{"formula": "NaAcTe2 (sodium actinium telluride)", "sg": "R-3m", "case": "neutral vacancy on the Na sublattice, 28-atom supercell", "xc": "SCAN+rVV10", "computed maximum gap around the Fermi energy [eV]": 2.026, "computed HOMO-LUMO gap [eV]": 0.000}
{"formula": "Ba4GeBr4", "sg": "C2/m", "case": "neutral vacancy on the Ba sublattice (next to 5 Br and 1 Ge), 27-atom supercell", "xc": "DFT-PBEsol", "remark": "doubtful: the moment doesn't fit the electron count, so bands are partly filled on this k-mesh", "computed maximum gap around the Fermi energy [eV]": 0.508, "computed HOMO-LUMO gap [eV]": 0.000}
{"formula": "Mg3CdSe4 (magnesium cadmium selenide)", "sg": "P-43m", "xc": "DD-RSH-CAM", "computed maximum gap around the Fermi energy [eV]": 3.681, "computed HOMO-LUMO gap [eV]": 3.681}
{"formula": "TiGeO4", "sg": "Pmmm", "xc": "r²SCAN+D3(BJ)", "computed maximum gap around the Fermi energy [eV]": 1.920, "computed HOMO-LUMO gap [eV]": 1.920}
{"formula": "stannite Cu2ZnGeS4", "xc": "DFT-HSE06", "computed maximum gap around the Fermi energy [eV]": 1.695, "computed HOMO-LUMO gap [eV]": 1.695, "observed": "band gap = 2.25 eV (stannite, 300 K, direct)"}
{"formula": "In4Al3P4As3", "sg": "Cm", "case": "Se substituting for As (site 2 of 3), 1 in 9", "xc": "DFT-PBEsol", "computed maximum gap around the Fermi energy [eV]": 0.811, "computed HOMO-LUMO gap [eV]": 0.000}
{"formula": "NaCaIrH6 (sodium calcium iridium hydride)", "sg": "F-43m", "case": "neutral vacancy on the Ir sublattice, 72-atom supercell", "xc": "AM05", "remark": "doubtful: the moment doesn't fit the electron count, so bands are partly filled on this k-mesh", "computed maximum gap around the Fermi energy [eV]": 2.775, "computed HOMO-LUMO gap [eV]": 0.000}
{"formula": "InSbCl6", "sg": "P312", "xc": "HSE06+D3(BJ)", "computed maximum gap around the Fermi energy [eV]": 3.701, "computed HOMO-LUMO gap [eV]": 3.701}
{"formula": "K2P2O5F2", "sg": "C2/c", "case": "neutral vacancy on the K sublattice, 44-atom supercell", "xc": "HSE12", "computed maximum gap around the Fermi energy [eV]": 7.156, "computed HOMO-LUMO gap [eV]": 0.150, "net spin magnetisation per cell [μB]": 1, "maximum atom-resolved spin moment [μB]": 0.227}
{"formula": "BiN9 (bismuth nitride)", "sg": "P-1", "xc": "DD-PBE0", "computed maximum gap around the Fermi energy [eV]": 3.631, "computed HOMO-LUMO gap [eV]": 3.631}
{"formula": "antifluorite Li2O", "xc": "DFT-HSE06", "computed maximum gap around the Fermi energy [eV]": 6.662, "computed HOMO-LUMO gap [eV]": 6.662, "observed": "optical gap = 6.6 eV (optical absorption)"}
{"formula": "In4GaAl3Sb8 (indium gallium aluminum antimonide)", "sg": "P1", "case": "neutral vacancy on the In sublattice (site 3 of 4), 32-atom supercell", "xc": "DFT-HSE06", "computed maximum gap around the Fermi energy [eV]": 0.648, "computed HOMO-LUMO gap [eV]": 0.000}
{"formula": "SnS2 (tin sulfide)", "sg": "I4_1/amd", "case": "substitutional Ru impurity at the Sn site, substituted fraction x = 1/8", "xc": "DFT-PBEsol", "remark": "doubtful: the moment doesn't fit the electron count, so bands are partly filled on this k-mesh", "computed maximum gap around the Fermi energy [eV]": 0.754, "computed HOMO-LUMO gap [eV]": 0.000, "observed": "undoped SnS2 (P-3m1): band gap = 2.34 eV (indirect absorption edge at 5-300 K)"}
{"formula": "InGaAl2P4", "sg": "I-42m", "case": "Ge substituting for Al, 1 in 16", "xc": "MS0", "computed maximum gap around the Fermi energy [eV]": 1.942, "computed HOMO-LUMO gap [eV]": 0.000}
{"formula": "Hg5O4Cl2", "sg": "Ibam", "case": "N substituting for O, 1 in 16", "xc": "DFT-HSE06", "computed maximum gap around the Fermi energy [eV]": 1.535, "computed HOMO-LUMO gap [eV]": 1.535, "net spin magnetisation per cell [μB]": 1, "maximum atom-resolved spin moment [μB]": 0.772}
{"formula": "Cr2Ag2SbS6", "sg": "C2/m", "case": "substitutional vanadium impurity at the Cr site, substituted fraction x = 1/6", "xc": "DFT-HSE06", "remark": "doubtful", "computed maximum gap around the Fermi energy [eV]": 0.491}
{"formula": "ilmenite-type CaSnO3", "xc": "GW (G₀W₀@HSE06)", "computed maximum gap around the Fermi energy [eV]": 5.588, "computed HOMO-LUMO gap [eV]": 5.588, "observed": "band gap = 4.4 eV (powder, optical absorption)"}
{"formula": "Cd5Zn2STe6", "sg": "P1", "case": "neutral S on the Te site (site 1 of 6), 28-atom supercell", "xc": "AM05", "computed maximum gap around the Fermi energy [eV]": 0.696, "computed HOMO-LUMO gap [eV]": 0.696}
{"formula": "Sr2Ta2O7 (strontium tantalum oxide)", "sg": "Cmcm", "case": "substitutional H impurity at the O site (site 4 of 5), substituted fraction x = 1/28", "xc": "DFT-HSE06", "computed maximum gap around the Fermi energy [eV]": 4.143, "computed HOMO-LUMO gap [eV]": 0.000, "observed": "undoped Sr2Ta2O7 (Cmcm): band gap = 4.6 eV"}
{"formula": "α-Zn3V2O8", "xc": "DFT-HSE06", "computed maximum gap around the Fermi energy [eV]": 4.512, "computed HOMO-LUMO gap [eV]": 4.512, "observed": "band gap = 2.96 eV (powder, UV-vis absorption edge with integrating sphere)"}
{"formula": "K4ZnBi2 intermetallic", "sg": "C222_1", "case": "substitutional As impurity at the Bi site, substituted fraction x = 1/8", "xc": "r²SCANh", "computed maximum gap around the Fermi energy [eV]": 1.231, "computed HOMO-LUMO gap [eV]": 1.231}
{"formula": "LaOH", "sg": "F-43m", "case": "substitutional P impurity at the O site, substituted fraction x = 1/8", "xc": "DFT-HSE06", "computed maximum gap around the Fermi energy [eV]": 2.693, "computed HOMO-LUMO gap [eV]": 0.000, "net spin magnetisation per cell [μB]": 1, "maximum atom-resolved spin moment [μB]": 0.449}
{"formula": "GeSi3C3Sn", "sg": "C2", "case": "neutral Si on the Sn site, 32-atom supercell", "xc": "DFT-HSE06", "computed maximum gap around the Fermi energy [eV]": 0.898, "computed HOMO-LUMO gap [eV]": 0.898}
{"formula": "CsRbLi4Sb2 (cesium rubidium lithium antimonide)", "sg": "Pmm2", "xc": "DFT (LDA)", "computed maximum gap around the Fermi energy [eV]": 0.614, "computed HOMO-LUMO gap [eV]": 0.614}